| crystal | symmetry | method | result | observed |
|---|---|---|---|---|
| orthorhombic Rb4Mg3H10 | Cmce, orthorhombic | r2SCAN shifted to the HSE06 gap | refractive index n (λ → ∞) 1.70; electronic dielectric constant 2.89; refractive index at a wavelength of 589 nm 1.74; double refraction at long wavelengths 0.006; birefringence at 589 nm 0.007; Abbe number V_d 25 | - |
| monoclinic Sc4Zn2Ga5 | P2/m, monoclinic | r²SCAN | unscreened intraband plasma energy 3.94 eV; minimum unscreened plasma energy over polarizations 3.29 eV; lowest-energy plasmon 14.33 eV; solar absorptance α_s (opaque) 41 %; fraction of daylight transmitted by a 10-nm-thick film 28 %; energy width ΔE of the hyperbolic window 0.00 eV | - |
| monoclinic NaInTeSe | Cc, monoclinic | r2SCAN+rVV10 | distance to the convex hull 32 meV atom⁻¹; atomization energy per atom 3.09 eV per atom; D_calc 4.55 g cm⁻³; E_form (SOC) -0.836 eV per atom | - |
| tetragonal Mg4ZrZn5 | P4/mmm, tetragonal | r²SCAN | avg. Bader vol. (Mg) 6.3 Å³; avg. Bader vol. (Zr) 17.2 Å³; avg. Bader vol. (Zn) 26.4 Å³ | - |
| Ba2NdRuO6 | Fm-3m | r²SCAN | site-averaged Ru spin moment (incl. induced contributions) 2.9 Bohr magnetons | - |
| cubic RhInBi | F-43m, cubic | r²SCAN | average Bader charge of Rh -0.81 e; average Bader charge of In 0.57 e; average Bader charge of Bi 0.24 e | - |
| monoclinic CsMn3O6 | C2, monoclinic | r2SCAN+U | ΔH_f -1.97 eV per atom | - |
| tetragonal Ra2AtBrF2 | P4mm, tetragonal | r2SCAN+rVV10 | ΔH_f -3.20 eV per atom | - |
| orthorhombic Sr6Ag5 | Immm, orthorhombic | r²SCAN | unscreened intraband plasma energy 3.47 eV; minimum unscreened plasma energy over polarizations 2.98 eV; lowest-energy plasmon 7.28 eV; −ε′/ε″ (633 nm) 0.64; solar absorptance α_s (opaque) 37 %; fraction of daylight transmitted by a 10-nm-thick film 53 % | - |
| AsP3 | Pm | HSE | calculated E_g 0.00 eV | - |
| orthorhombic CsAgSe4 | P2_12_12_1, orthorhombic | r2SCAN+rVV10 | calculated direct gap E_g^dir 1.50 eV | band gap = 1.63 eV (optical diffuse reflectance) |
| monoclinic Sr5Au2N2 | C2/m, monoclinic | r2SCAN+rVV10 | DOS at E_F with SOC 0.32 per eV per atom | - |